DFT results

Task: estimate the rVV10 result for Ta_Nb in NbWSe4 (P-6m2) (on 1 of 4 sublattice sites).
Answer: lattice constant a 3.427 Å, lattice constant c 13.06 Å, mean distance from the doped site to its 6 nearest neighbours 2.613 Å and change in volume per atom 0.092 %

Task: estimate the r2SCAN result for Al_Zn in ZnTe (F-43m) (on 1 of 16 sublattice sites).
Answer: lattice constant a 6.140 Å, mean distance from the doped site to its 4 nearest neighbours 2.691 Å and change in volume per atom 1.254 %

Q: What does PBE give for TaTi (Pm-3m)?
A: The lattice constant a is 3.271 Å, the density is 10.86 g/cm³, the mean distance to the nearest neighbour is 2.833 Å and the shortest distance between two atoms is 2.833 Å.

Q: What does PBEsol give for Mo substituting for Ti in Ti4NbRu5 (P4/m) (1 in 12)?
A: The lattice constant a is 6.858 Å, the lattice constant c is 3.067 Å, the mean distance from the doped site to its 8 nearest neighbours is 2.683 Å and the change in volume per atom is 0.140 %.

Task: estimate the PBE+D3(BJ) result for SnGeSe4 (P2/m).
Answer: lattice constant a 5.915 Å, lattice constant b 3.723 Å, lattice constant c 6.467 Å, density 5.915 g/cm³, mean distance to the nearest neighbour 2.620 Å and β of the conventional cell 90.04 °

Q: What does r2SCAN give for LaPd2As2 (I4/mmm)?
A: The lattice constant a is 4.337 Å and the lattice constant c is 10.40 Å.

Task: estimate the PBEsol result for GaInO3 (R-3).
Answer: lattice constant a 5.233 Å, lattice constant c 14.07 Å, density 6.943 g/cm³, mean distance to the nearest neighbour 1.986 Å and shortest distance between two atoms 1.958 Å

Q: What does PBE give for Zn_Al in LaYAlGaO6 (R3) (on 1 of 4 sublattice sites)?
A: The lattice constant a is 5.493 Å, the lattice constant c is 13.31 Å, the mean distance from the doped site to its 6 nearest neighbours is 2.052 Å and the change in volume per atom is 2.006 %.

Q: What does PBE give for YNi2B2C (I4/mmm)?
A: The lattice constant a is 3.545 Å, the lattice constant c is 10.40 Å, the density is 6.094 g/cm³, the mean distance to the nearest neighbour is 1.861 Å and the shortest distance between two atoms is 1.494 Å.
In experiments on it, a = 3.528, c = 10.546 Å (polycrystal, X-ray diffraction).

Task: estimate the PBEsol result for K4HgP2 (R-3m).
Answer: lattice constant a 5.609 Å, lattice constant c 26.90 Å, density 2.848 g/cm³, mean distance to the nearest neighbour 2.892 Å and shortest distance between two atoms 2.389 Å
Measurements on it find a = 5.671, c = 26.977 Å (diffraction).

Task: estimate the r2SCAN result for In_Ga (site 3 of 4) in Ga4Al2N3As3 (P3m1) (on 1 of 12 sublattice sites).
Answer: lattice constant a 3.613 Å, lattice constant c 17.60 Å, mean distance from the doped site to its 4 nearest neighbours 2.290 Å and change in volume per atom 1.291 %

Task: estimate the PBEsol result for VFeSb (F-43m).
Answer: lattice constant a 5.722 Å
Experimentally, it has a = 5.82 Å (powder).

Task: estimate the PBEsol result for SnSi3CGe3 (Pm).
Answer: lattice constant a 6.588 Å, lattice constant b 3.752 Å, lattice constant c 6.718 Å and β of the conventional cell 109.0 °

Task: estimate the PBE+D3(BJ) result for AlBNAs (P-6m2).
Answer: lattice constant a 3.253 Å, lattice constant c 6.517 Å, density 3.523 g/cm³, mean distance to the nearest neighbour 1.878 Å and mean distance from Al to its 3 nearest neighbours 1.878 Å

Q: What does PBE give for Sn_Al (site 1 of 7) in Al13Os4 (C2/m) (x_Sn = 7.69%)?
A: The lattice constant a is 17.94 Å, the lattice constant b is 4.277 Å, the lattice constant c is 7.824 Å, the mean distance from the doped site to its 10 nearest neighbours is 2.941 Å and the change in volume per atom is 2.552 %.

Task: estimate the r2SCAN result for Ru substituting for Ni in LiNiGa2 (Fm-3m) (1 in 8).
Answer: lattice constant a 5.864 Å, mean distance from the doped site to its 8 nearest neighbours 2.581 Å and change in volume per atom 1.401 %